Computed values

PBEsol run on LiMgTl₂ (space group Fm-3m) finished: V/N = 22 Å³/atom
r2SCAN run on Ge₂K₄SiTe₆ (space group P-1) finished: mass per unit volume = 3.95 g/cm3, decomposition energy (negative if stable) = 21 meV atom⁻¹, cohesive energy per atom = 2.98 eV/atom
HSE06 run on CaGeO₃ (space group R-3) finished: theoretical lowest direct bandgap = 6.20 eV, mass per unit volume = 4.62 g/cm3 [experiment: CaGeO3 (perovskite, Pnma): density 5.17 g/cm³]
HSE06 run on Cl₄NReTl₂ (space group P4mm) finished: theoretical band gap = 1.9 eV
r²SCAN+rVV10 run on AgAuS (space group P2₁/m) finished: total magnetic moment per atom = 0.0 Bohr magnetons per atom
r²SCAN+rVV10 run on Bi₂ClCsF₆ (space group Pnnm) finished: V/N = 19 Å³/atom
r²SCAN with independent particles and HSE06's gap run on CdSSe₂Si (space group P4₂/mnm) finished: independent-particle electronic dielectric constant = 4.99, Abbe number V_d = 14.6, polarization anisotropy of the absorption onset = 0.02 eV, theoretical maximum solar cell efficiency for a film 500 nm thick = 1.1 %, optical absorption coefficient α at 589 nm = 0.00 per μm
r2SCAN run on Co₂Ge₂Sc (space group I4/mmm) (remark: the magnetic order is undecided) finished: maximum local moment m_max = 0.54 μB, saturation magnetization = 0.00 T, magnitude of the spin polarisation of the Fermi-level density of states = 0.0 %, energy of the lowest non-ferromagnetic order relative to the ferromagnetic state = -2 meV per magnetic atom
r²SCAN, at 300 K with vibrations run on rock-salt CNb (space group Fm-3m) finished: V(300 K) from r2SCAN with phonon contributions = 11.36 Å³/atom [experiment: volume 11.16 Å³/atom (diffraction)]
r²SCAN+rVV10 run on BaN₂Zr (space group P4/nmm) finished: V/N = 18 Å³/atom
r2SCAN run on Ag₃C₆IrN₆ (space group Cm) finished: electronic contribution to the dielectric constant from r2SCAN = 2.90
r2SCAN run on InMgPd₂ (space group Fm-3m) finished: electrical resistivity due to phonon scattering at 300 K in the direction of highest conductivity, calculated with r²SCAN = 6.18 μΩ-cm, ρ_max/ρ_min over crystal directions in r2SCAN = 1, ρ_ph(77 K) from Ziman's resistivity formula = 1.27 μΩ-cm, temperature coefficient of the phonon-limited resistivity at 300 K in r2SCAN = 0.346 % per K, Drude relaxation time at 300 K (r2SCAN) = 12.4 fs, ħω_p (r²SCAN) = 8.00 eV